NbSe2Te2W (P3m1), biaxially strained by -3% in the (0001) plane by LDA → volume 21.5 Å³ per atom
GeSc2Te4 (Cmme) by RPBE → volume 30.9 Å³ per atom
BAlN2 (Cm) by rSCAN → formation energy -1.19 eV per atom
ordered InAs0.2Sb0.8 (R3m) by WC → volume 33.9 Å³ per atom
MoO9ReW (P3m1) by rSCAN → formation energy -2.00 eV per atom
BrClInRb (P4mm) by r²SCAN → mean electron effective mass 0.35 electron masses
MnFeCo2Ni4 (Pmm2) by PET-OMat-S (machine-learned potential) → lowest optical phonon at the zone centre (negative if imaginary) 147.9 cm⁻¹
I6K5Rb (C2/m) by GGA-PBEsol → formation energy -1.64 eV per atom
Fe2O6PbSr (P4/mmm) by GGA-PBEsol → density of states within about 0.2 eV of the Fermi level 0.223 states/eV per atom, spin polarisation near the Fermi level -20.61 %, largest spin moment on one atom 2.923 μB
HfO4Si (Cmmm), +3% shear deformation between [010] and [100] by GGA-PBEsol → static dielectric constant 21.8 [measured: unstrained HfO4Si (I41/amd): static permittivity 9.71 (powder, LCR meter at 1 MHz)]
BaMnO3 (R3m), +4.5% biaxial strain in the (0001) plane, other dimensions held by GGA-PBEsol → net magnetic moment 0.20 μB per atom
GeMo2Si7W2 (P4mm) by r²SCAN → density of states within about 0.4 eV of the Fermi level 0.098 states/eV per atom